At the DFT-PBEsol level, CaPd2SiAs (I4mm) shows an E_f of -0.84 eV/atom.

According to DFT-HSE06, tetragonal Ni4Hf (I4/m) has a calculated energy band gap of 0.00 eV.

According to DFT-PBEsol, RbK4CuO2S (P4/mmm) (remark: doubtful) has a direction-averaged hole mass mh (harmonic mean) of 3.219 m0.

When unstrained Pt2Mo (Immm) is measured, the volume is 15.06 Å³/atom (diffraction). At the DFT-r2SCAN level, orthorhombic Pt2Mo (Immm) (ε_biax = -0.8% in the (100) plane) shows an atomic volume of 15.0 Å³ per atom.

At the DFT-PBEsol level, tetragonal NbCrBa2SO5 (I4mm) (remark: not the ground state) shows an atomic volume of 14.3 Å³ per atom.

At the DFT-r2SCAN level, monoclinic CdZnBe2S4 (Pc) shows a calculated lowest direct bandgap of 3.511 eV.

According to DFT-r2SCAN, monoclinic AlGaP2 (P21/m) has a B0 of 81 GPa.

At the PET-MAD-S 1.6 (machine-learned potential) level, orthorhombic Mo2GeSi3 (Amm2) shows an E_f of -0.35 eV/atom.

At the optPBE-vdW level, ZnHgAl (P4/nmm) shows an atomic volume of 20.1 Å³ per atom.

According to DFT-r2SCAN, BaSr3Mg2Sb4 (Cm) has an E_f of -1.12 eV/atom.

At the SOGGA level, monoclinic Hg4O2TeS (Cm) shows a density of states within about 0.4 eV of the Fermi energy of 0.146 states/eV per atom.

According to r2SCAN+SOC, PtAu5 (Cmmm) (-2.4% biaxial strain in the (100) plane) has a density of states within about 0.2 eV of the Fermi energy of 0.281 states/eV per atom, an E_strain of 9.198 meV/atom and a direction-averaged in-plane stress σip (positive for tension) of -4.070 GPa.